Simulation summary

| compound | symmetry | system | method | remark | result | expt. |
|---|---|---|---|---|---|---|
| Sr3Ga2O6 | I4/mmm | - | PBEsol | without LO-TO splitting | ω$_{max}$(Γ) 635 cm⁻¹ | - |
| hexagonal PdHfGe | No. 187 | - | PET-OMat-S (machine-learned potential) | without LO-TO splitting | ω$_{max}$(Γ) 234 cm⁻¹ | - |
| HfZr2SiC4 | P3m1 | +1.5% biaxial strain in the (11-20) plane | r2SCAN | - | min. optical phonon freq. at Γ (imag. as negative) 49.69 cm⁻¹ | - |
| orthorhombic zinc metagermanate | No. 38 | +0.8% uniaxial strain parallel to [010] | r2SCAN | - | a-axis length 3.002 Å; lattice parameter b 5.612 Å; lattice parameter c 8.442 Å; ρ 4.344 g/cc; avg. NN distance r$_{NN}$ 1.800 Å; shortest Ge–X distance (X in the first shell) 1.725 Å | - |
| triclinic Te$_2$O$_2$I$_7$Br | No. 1 | in the W$_2$O$_2$I$_7$Br lattice | rVV10 | - | avg. NN distance r$_{NN}$ 2.593 Å; mean distance between the tellurium site and the 2 closest atoms 2.133 Å | - |
| tetragonal In$_2$GeTe | No. 122 | - | r²SCAN+rVV10 | - | V/N 32.3 Å3/atom | - |
| monoclinic Zr$_3$S$_3$SeTe$_2$ | No. 8 | under biaxial strain of +3% in the (001) plane, other dimensions fixed | r2SCAN | - | calculated band-gap energy 0.35 eV | - |
| orthorhombic AuLaSe$_2$ | No. 58 | - | HSE06 | - | min. optical phonon freq. at Γ (imag. as negative) 26.82 cm⁻¹ | - |
| CdNbPt2 | P4/mmm | - | PBEsol+DMFT | - | long-time d-shell moment in the paramagnet (maximum over sites) 0.118 μB; largest instantaneous d-electron local moment 1.725 μB; mass enhancement factor 1.072 | - |
| LaCaSi4 | P-3m1 | on the lattice of SrCaSi4 | WC | - | calculated band-gap energy 0.00 eV | - |
| cubic Co$_4$CuNb | No. 216 | - | r2SCAN | - | enthalpy of formation 0.00 eV atom⁻¹ | - |
| alpha-lithium oxide | - | +1.5% uniaxial strain parallel to [001] | r2SCAN | - | min. optical phonon freq. at Γ (imag. as negative) 448.5 cm⁻¹; average ε$_∞$ 2.738; static refractive index n(0) averaged over directions 1.655; birefringence (n$_e$ − n$_o$) -0.002 | unstrained Li2O (Fm-3m): electronic permittivity 2.68 (infrared reflectivity), refractive index 1.644 (at 589.3 nm, 293 K) |